Calculated properties

Pt5Ga3 [Cmmm] was studied in GGA-PBE, where its lattice parameter a equals 7.555 angstrom, its lattice parameter b equals 8.080 angstrom, its c equals 4.000 angstrom, its D_calc equals 16.11 g/cm³, its mean distance to the closest neighbouring atom equals 2.633 angstrom and its distance from platinum to the closest atom in its first coordination shell equals 2.539 angstrom. Experiment gives it a = 7.44, b = 8.031, c = 3.948 Å (diffraction, on the paper's own axes).
Within GGA-PBEsol, β-Sn3N4 (-1% [0001] uniaxial strain) is found to have a lattice parameter a of 8.856 angstrom, a c of 3.401 angstrom, a D_calc of 5.926 g/cm³, a mean distance to the closest neighbouring atom of 2.027 angstrom, a distance from tin to the closest atom in its first coordination shell of 2.025 angstrom and a d_max from Sn to its first coordination shell of 2.062 angstrom. As measured, unstrained Sn3N4 (γ, spinel, Fd-3m) has a density of 7.42 g/cm³.
Within r²SCAN, AlBAsSb [R3m] (under biaxial strain of +0.75% in the (0001) plane) is found to have a lattice parameter a of 3.899 angstrom, a c of 19.60 angstrom, a D_calc of 4.525 g/cm³, a mean distance to the closest neighbouring atom of 2.335 angstrom, a distance from boron to the closest atom in its first coordination shell of 2.277 angstrom and a d_max from B to its first coordination shell of 2.335 angstrom.
Within GGA-PBEsol, wurtzite InN [P63mc] (under biaxial strain of +2% in the (0001) plane) is found to have a lattice parameter a of 3.610 angstrom, a c of 5.623 angstrom, a D_calc of 6.743 g/cm³, a mean distance to the closest neighbouring atom of 2.176 angstrom, a distance from nitrogen to the closest atom in its first coordination shell of 2.176 angstrom and a d_max from N to its first coordination shell of 2.179 angstrom. Experimentally, unstrained InN (P63mc) has a density of 6.81 g/cm³ (298 K). Experimentally, unstrained InN (hexagonal, P63mc) has a = 3.548 Å.
Within GGA-PBE, Tl2Pb2CuO6 [I4/mmm] is found to have a lattice parameter a of 3.831 angstrom, a c of 23.29 angstrom, a D_calc of 9.547 g/cm³, a mean distance to the closest neighbouring atom of 2.117 angstrom, a distance from oxygen to the closest atom in its first coordination shell of 1.916 angstrom and a d_max from O to its first coordination shell of 2.075 angstrom.
RuCoNiSi6 [I4mm] (under 1.5 GPa) was studied in r²SCAN, where its lattice parameter a equals 3.761 angstrom, its c equals 16.86 angstrom, its D_calc equals 5.392 g/cm³, its mean distance to the closest neighbouring atom equals 2.313 angstrom, its distance from cobalt to the closest atom in its first coordination shell equals 2.279 angstrom and its d_max from Co to its first coordination shell equals 2.306 angstrom.
rhombohedral LaMnO3 (spin-polarized, FM) was studied in GGA-PBEsol, where its lattice parameter a equals 5.505 angstrom, its c equals 13.19 angstrom, its D_calc equals 6.961 g/cm³ and its mean distance to the closest neighbouring atom equals 2.053 angstrom. Experiment gives LaMnO3 (rhombohedral perovskite, R-3c) a = 5.531, c = 13.488 Å. Experiment gives LaMnO3 (trigonal R-3c) a density of 6.785 g/cm³ (polycrystal, XRD Rietveld).
Within GGA-PBEsol, SrHfS3 [P3m1] is found to have a lattice parameter a of 4.375 angstrom, a c of 6.864 angstrom, a D_calc of 5.288 g/cm³ and a mean distance to the closest neighbouring atom of 2.618 angstrom.
Within GGA-PBE, HfWO5 [Pm] (+0.75% biaxial strain in the (100) plane) is found to have a lattice parameter a of 3.905 angstrom, a lattice parameter b of 3.854 angstrom, a c of 6.709 angstrom, a D_calc of 7.393 g/cm³, a mean distance to the closest neighbouring atom of 1.910 angstrom and a distance from oxygen to the closest atom in its first coordination shell of 1.802 angstrom.
Within GGA-PBE, PbBi [P4/mmm] (-2% biaxial strain in the (110) plane) (remark: doubtful: the k-mesh, or the interpolation on it, may be too coarse) is found to have a lattice parameter a of 3.564 angstrom, a c of 5.069 angstrom, a mean distance to the closest neighbouring atom of 3.525 angstrom, a distance from lead to the closest atom in its first coordination shell of 3.525 angstrom, a d_max from Pb to its first coordination shell of 3.623 angstrom and an out-of-plane strain normal to (110) of 3.577 %.
Ni2SSe [P-6m2] (under 1.5 GPa) was studied in GGA-PBEsol, where its lattice parameter a equals 3.513 angstrom, its c equals 5.100 angstrom, its D_calc equals 6.959 g/cm³, its mean distance to the closest neighbouring atom equals 2.383 angstrom, its distance from selenium to the closest atom in its first coordination shell equals 2.423 angstrom and its d_max from Se to its first coordination shell equals 2.423 angstrom.
Ta2CS [R-3m] (-1.2% biaxial strain in the (10-10) plane) was studied in GGA-PBEsol, where its lattice parameter a equals 3.247 angstrom, its c equals 17.64 angstrom, its D_calc equals 12.70 g/cm³, its mean distance to the closest neighbouring atom equals 2.272 angstrom, its distance from carbon to the closest atom in its first coordination shell equals 2.157 angstrom and its d_max from C to its first coordination shell equals 2.173 angstrom.
HfSiC2 [P63mc] was studied in GGA-PBEsol, where its lattice parameter a equals 3.344 angstrom, its c equals 10.72 angstrom, its D_calc equals 7.378 g/cm³, its mean distance to the closest neighbouring atom equals 1.945 angstrom, its distance from carbon to the closest atom in its first coordination shell equals 1.853 angstrom and its d_max from C to its first coordination shell equals 2.227 angstrom.
Mo3IrCuAl3 [P3m1] (under biaxial strain of -1% in the (0001) plane) was studied in GGA-PBEsol, where its lattice parameter a equals 4.202 angstrom, its c equals 7.968 angstrom, its D_calc equals 8.512 g/cm³, its mean distance to the closest neighbouring atom equals 2.551 angstrom, its distance from aluminum to the closest atom in its first coordination shell equals 2.501 angstrom and its d_max from Al to its first coordination shell equals 3.120 angstrom.
Within PBE+U, MgCoBO4 [Ccc2] is found to have a lattice parameter a of 8.201 angstrom, a lattice parameter b of 14.64 angstrom and a c of 5.433 angstrom.
CdGeAs2 [P3m1] (under 2 GPa) was studied in DFT-LDA, where its lattice parameter a equals 4.049 angstrom, its c equals 6.748 angstrom, its D_calc equals 5.803 g/cm³, its mean distance to the closest neighbouring atom equals 2.431 angstrom and its average Ge-site bond length (4 nearest neighbors) equals 2.479 angstrom. When CdGeAs2 (chalcopyrite, I-42d) at ambient pressure is measured, the density is 5.6 g/cm³ (298 K, crystalline).
Within rev-vdW-DF2, Mo4Te7S [Cm] (under biaxial strain of -1.5% in the (001) plane) is found to have a lattice parameter a of 28.16 angstrom, a lattice parameter b of 3.433 angstrom, a c of 6.061 angstrom, a D_calc of 7.581 g/cm³, a mean distance to the closest neighbouring atom of 2.646 angstrom and a distance from sulfur to the closest atom in its first coordination shell of 2.426 angstrom.
Within GGA-PBE, CsK2ScV2O8 [P-3m1] is found to have a lattice parameter a of 5.867 angstrom, a c of 7.853 angstrom, a D_calc of 3.447 g/cm³, a mean distance to the closest neighbouring atom of 2.001 angstrom, a distance from cesium to the closest atom in its first coordination shell of 3.211 angstrom and a d_max from Cs to its first coordination shell of 3.416 angstrom.
Within GGA-PBEsol, CrMnO4 [Cmmm] is found to have a lattice parameter a of 6.207 angstrom, a lattice parameter b of 6.215 angstrom, a c of 2.852 angstrom, a D_calc of 5.160 g/cm³, a mean distance to the closest neighbouring atom of 1.875 angstrom and a distance from oxygen to the closest atom in its first coordination shell of 1.874 angstrom.
Within GGA-PBEsol, HfTiN [Cmmm] (-1.2% [010] uniaxial strain) is found to have a lattice parameter a of 6.977 angstrom, a lattice parameter b of 7.382 angstrom, a c of 3.128 angstrom, a D_calc of 9.909 g/cm³, a mean distance to the closest neighbouring atom of 2.115 angstrom and a distance from titanium to the closest atom in its first coordination shell of 2.093 angstrom.
AgCuPdSn [F-43m] was studied in GGA-PBEsol, where its lattice parameter a equals 6.336 angstrom, its D_calc equals 10.35 g/cm³ and its mean distance to the closest neighbouring atom equals 2.744 angstrom.
Within r²SCAN, scrutinyite-type SnO2 (-0.75% [100] uniaxial strain) is found to have a lattice parameter a of 4.696 angstrom, a lattice parameter b of 5.763 angstrom, a c of 5.251 angstrom, a D_calc of 7.045 g/cm³, a mean distance to the closest neighbouring atom of 2.034 angstrom and a distance from tin to the closest atom in its first coordination shell of 2.034 angstrom. When SnO2 (Pbcn) is measured, a = 4.714, b = 5.727, c = 5.214 Å (powder, X-ray diffraction, on the paper's own axes). When unstrained SnO2 (P42/mnm) is measured, the density is 7 g/cm³ (288 to 298 K).
Within GGA-PBEsol, Cd6Zn2S3Se5 [R3m] is found to have a lattice parameter a of 3.841 angstrom, a c of 76.12 angstrom, a D_calc of 6.639 g/cm³ and a mean distance to the closest neighbouring atom of 2.701 angstrom.
Within GGA-PBE, ErCo9Si4 [I4/mcm] is found to have a lattice parameter a of 7.682 angstrom and a c of 11.42 angstrom.
BiFe3O6 [Cmcm] was studied in PBE+U, where its lattice parameter a equals 7.890 angstrom, its lattice parameter b equals 12.75 angstrom and its c equals 5.513 angstrom.
Within GGA-PBE, Ba8Bi2AsP [Amm2] is found to have a lattice parameter a of 7.444 angstrom, a lattice parameter b of 7.375 angstrom, a c of 18.55 angstrom, a D_calc of 5.290 g/cm³ and a mean distance to the closest neighbouring atom of 3.448 angstrom.
Within GGA-PBE, Ti3Ni12Al [P-6m2] is found to have a lattice parameter a of 5.078 angstrom and a c of 8.273 angstrom.
Y4V3SnO14 [R-3m] was studied in PBE+U, where its lattice parameter a equals 7.213 angstrom and its c equals 17.71 angstrom.
Within GGA-PBE, ZrTiNb2N4 [C2/m] (+1% uniaxial strain along [100]) is found to have a lattice parameter a of 10.50 angstrom, a lattice parameter b of 3.116 angstrom, a c of 5.407 angstrom, a D_calc of 7.245 g/cm³, a mean distance to the closest neighbouring atom of 2.173 angstrom and a distance from titanium to the closest atom in its first coordination shell of 2.144 angstrom.
Within GGA-PBEsol, MgSiP2 [Pna21] is found to have a lattice parameter a of 6.548 angstrom, a lattice parameter b of 8.052 angstrom, a c of 6.324 angstrom, a D_calc of 2.278 g/cm³, a mean distance to the closest neighbouring atom of 2.311 angstrom and a minimum distance from Mg to any other atom of 2.523 angstrom. Experiment gives MgSiP2 (chalcopyrite, I-42d) a density of 2.296 g/cm³ (X-ray).
Within DFT-LDA, SnSi5C6 [P3m1] (+1.5% [11-20] uniaxial strain) is found to have a lattice parameter a of 3.147 angstrom, a c of 15.49 angstrom, a D_calc of 4.100 g/cm³, a mean distance to the closest neighbouring atom of 1.891 angstrom, a distance from silicon to the closest atom in its first coordination shell of 1.843 angstrom and a d_max from Si to its first coordination shell of 1.931 angstrom.
Sn2GeSe6 [C2/m] (under biaxial strain of +1.2% in the (001) plane) was studied in PBE+D3(BJ), where its lattice parameter a equals 13.83 angstrom, its lattice parameter b equals 3.812 angstrom, its c equals 8.805 angstrom, its D_calc equals 5.790 g/cm³, its mean distance to the closest neighbouring atom equals 2.649 angstrom and its distance from germanium to the closest atom in its first coordination shell equals 2.580 angstrom.